DFT results

PBEsol gives the (0 0 1) surface plane of rock salt LaS (thickness t = 17.4 Å) a mean density of states in a window of roughly ±0.2 eV centred on EF of 0.495 states/eV per atom.

rev-vdW-DF2 gives SnGeBi4Te8 (C2/m) an average volume per atom of 33.2 Å3/atom.

PBEsol predicts that the (11-20) surface of HfMoN2 (P-6m2) (8.9 Å film) has an average nearest-neighbor distance ⟨dNN⟩ of 2.095 Å, a film thickness measured between the outermost atomic centers of 7.521 Å and a shortest interatomic distance of 2.024 Å.

optB86b-vdW predicts that the (010) surface of monoclinic ZrO2 (P21/c) (10.4 Å film) (remark: doubtful: it includes the strain energy of another functional's geometry) has a γ_surf of 2.76 J m-2. In the lab, ZrO2 (monoclinic, P21/c) shows a mean surface energy of 2.9 J/m² (surface enthalpy, hydrated surface, averaged over facets, calorimetry on nanoparticles).

PBEsol predicts that the (112̄0) surface plane of CuAl (P6̄m2) (thickness t = 6.9 Å) has a mean density of states in a window of roughly ±0.2 eV centred on EF of 0.335 states/eV per atom.

SevenNet-0+D3(BJ) (machine-learned potential) gives SnTiHf₂O₈ (Immm) a compression modulus of 199 GPa.

revPBE predicts that the (1 0 0) surface plane of HfSiO₄ (Pmn2₁) (thickness t = 6.0 Å) (remark: doubtful: it includes the strain energy of another functional's geometry) has a γ_surf of 0.30 J m-2.

Stillinger-Weber (force field) gives Hg₈SeSTe₆ (Amm2) a transverse sound velocity vt of the polycrystalline aggregate of 1.390 km s⁻¹ and a θD^el of 146.8 K.

r2SCAN gives the (0 1 0) surface plane of HfTiCrN₃ (Imm2) (thickness t = 8.6 Å) a γ_surf of 1.29 J m-2.

PBE gives a neutral Si vacancy defect (site 3 of 3) in Ge₃Si (Cm) (supercell size: 36 atoms, chemical potential limit: Si-rich) a defect formation enthalpy ΔHf of 2.58 eV.

PBEsol predicts that the (112̄0) surface plane of wurtzite InSb (P6₃mc) (thickness t = 9.2 Å) has a conduction band minimum below the vacuum level of 3.79 eV. Experiment gives InSb (F-43m) an electron affinity of 4.59 eV.

RPBE predicts that Na on the Ca site (5-fold site) in Mg₄Ca₂AsN₃ (P1) (sublattice concentration 1/6) (remark: doubtful) has a net spin magnetisation per cell of 0.333 μB and a maximum local spin moment of 0.095 μB.